Simulation summary

M06-SX gives GeSi$_{3}$C$_{3}$Sn [P3m1] (ε_[0001] = -3%, uniaxial) a theoretical band gap of 0.00 eV.
PET-OMat-S (machine-learned potential) gives Pt$_{5}$CuSi [P4/mmm] (constrained to the Pt$_{5}$AgSi lattice) a bulk modulus B of 166 GPa.
DFT (LDA) predicts that Cs$_{2}$CoF$_{5}$ [P4/mmm] has a magnetic moment per atom of 0.00 μB/atom.
SevenNet-l3i5 (machine-learned potential) gives TaTi$_{2}$S$_{2}$Se$_{4}$ [P3m1] (remark: doubtful: it includes the strain energy of another functional's geometry) a formation energy per atom of -1.03 eV per atom.
DFT-PBEsol gives SrAgAl [P-62m] a cell volume per atom of 23.9 A^3/atom.
DFT-HSE06 predicts that LiLa$_{2}$RuO$_{6}$ [C2/m] (-2.4% (001) biaxial strain) has a theoretical band gap of 2.18 eV.
HSE12 predicts that Rh$_{2}$GaAs [Pmc2$_{1}$] has a cell volume per atom of 15.0 A^3/atom.
DFT (LDA) predicts that C51H33Cl3O4S4 [P1] has a reciprocal of the direction-averaged inverse hole effective mass of 4.375 m0.
PBEsol+DMFT gives Hf4TiAl3 [Fmmm] a long-time d-shell moment in the paramagnet (maximum over sites) of 0.481 μB, an instantaneous d-shell moment (maximum over sites) of 1.673 μB and an effective mass enhancement of 1.162.
HSE06+D3(BJ) predicts that GaCl3 [P-1] (at 2 GPa) has a theoretical band gap of 5.03 eV.
DFT-r2SCAN gives YGaH$_{4}$F$_{2}$ [I4/mmm] a theoretical smallest valence-to-conduction band gap at the same k-point of 3.396 eV.
DFT (LDA) gives Ba2LaRuO6 [R-3] (+3% uniaxial strain along [0001]) a largest on-site spin moment of 1.865 μB. Experimentally, unstrained Ba2LaRuO6 (P-1) has an ordered moment of 1.96 μB (powder, for Ru, neutron diffraction).
MN12-SX predicts that ordered Ga$_{0.5}$Al$_{0.5}$Te [I4/mcm] has a theoretical band gap of 1.38 eV.
DFT-HSE06 predicts that Zn$_{3}$Se$_{2}$S [Pm] has a theoretical band gap of 2.69 eV.
DFT-PBEsol gives AgMn$_{2}$SbTe$_{4}$ [I-42m] (constrained to the AgCu$_{2}$SbTe$_{4}$ lattice) a density of states within about 0.2 eV of the Fermi energy of 0.683 states/eV per atom, a near-E$_{F}$ spin polarization of -45.93 % and a largest on-site spin moment of 3.758 μB.
HSE06+D3(BJ) predicts that silicon diselenide [P-3m1] has a theoretical smallest valence-to-conduction band gap at the same k-point of 1.889 eV.
DFT-HSE06 predicts that VMo2C2 [R-3m] has a formation energy per atom of -0.27 eV per atom.
DFT-r2SCAN gives ZnCdHg$_{3}$S$_{2}$Te$_{3}$ [Pm] (-1% (001) biaxial strain) a ΔE vs. the undeformed cell of 1.620 meV per atom and an average in-plane stress (σ$_{xx}$ + σ$_{yy}$)/2 (tensile > 0) of -0.820 GPa.
DFT-r2SCAN predicts that W$_{6}$NiGa [Pm-3] (+1.2% (110) biaxial strain) has a crystallographic density D$_{x}$ of 16.78 g cm⁻³, a mean distance to the closest neighbouring atom of 2.544 angstrom, a shortest W–X distance (X in the first shell) of 2.466 angstrom, a maximum first-shell bond length around tungsten of 3.063 angstrom and a strain along the (110) plane normal of -1.010 %.
DFT-r2SCAN gives Hf$_{3}$Ti$_{3}$Ni$_{4}$Zn$_{2}$ [I4mm] (ordering with I4mm symmetry, 78% of pairs unlike) a cell volume per atom of 15.2 A^3/atom.
rVV10 predicts that ordered Hf$_{0.25}$Zr$_{0.75}$Se$_{3}$ [Cm] has a cell volume per atom of 24.7 A^3/atom.
DFT-PBEsol gives PbCd$_{2}$ZnSe$_{4}$ [P1] a formation energy per atom of -0.48 eV per atom.
DFT-r2SCAN predicts that TaCoNi2 [Amm2] (+3% biaxial strain in the (001) plane) has a maximum first-shell bond length around nickel of 2.825 angstrom and a strain along the (001) plane normal of -2.289 %.
DFT-HSE06 gives Na$_{2}$ThAs$_{2}$ [P-3m1] (constrained to the Na$_{2}$ThP$_{2}$ lattice) a theoretical smallest valence-to-conduction band gap at the same k-point of 2.090 eV, a Hill shear modulus of 32.52 GPa, an isotropic Young's modulus in the Voigt–Reuss–Hill (VRH) scheme of 83.83 GPa, a single-crystal elastic constant C11 of 120.2 GPa, a single-crystal elastic constant C12 of 45.92 GPa and a single-crystal elastic constant C13 of 44.43 GPa.
DFT-r2SCAN predicts that cubic KTO has a conduction-band effective mass of 0.42 m0. Experimentally, it has an electron mass of 0.8 m_e (perovskite, density-of-states, Seebeck coefficient).
PET-OMat-S (machine-learned potential) predicts that Cd$_{4}$Hg$_{4}$Se$_{7}$Te [Pmm2] (remark: without LO-TO splitting) has an ω$_{max}$(Γ) of 173 1/cm.
DFT-HSE06 predicts that Sr$_{2}$In$_{6}$Ga [P-3m1] has a theoretical band gap of 0.00 eV.
DFT (LDA) predicts that MgZnPt3Si [R3m] (remark: doubtful: it includes the strain energy of another functional's geometry) has a formation energy per atom of -0.64 eV per atom.
PBE0-1/3 predicts that Ba$_{2}$PbTe$_{3}$ [P-3m1] (+1% (0001) biaxial strain) has a theoretical band gap of 3.25 eV.
EAM (force field) gives TiAl7 [Fm-3m] a cell volume per atom of 16.5 A^3/atom.
DFT-r2SCAN gives Mg3CdGeO6 [R3m] a cell volume per atom of 12.3 A^3/atom.
SOGGA predicts that CdHg$_{2}$ZnTe$_{4}$ [I-4] (+0.8% (001) biaxial strain) has a cell volume per atom of 32.4 A^3/atom.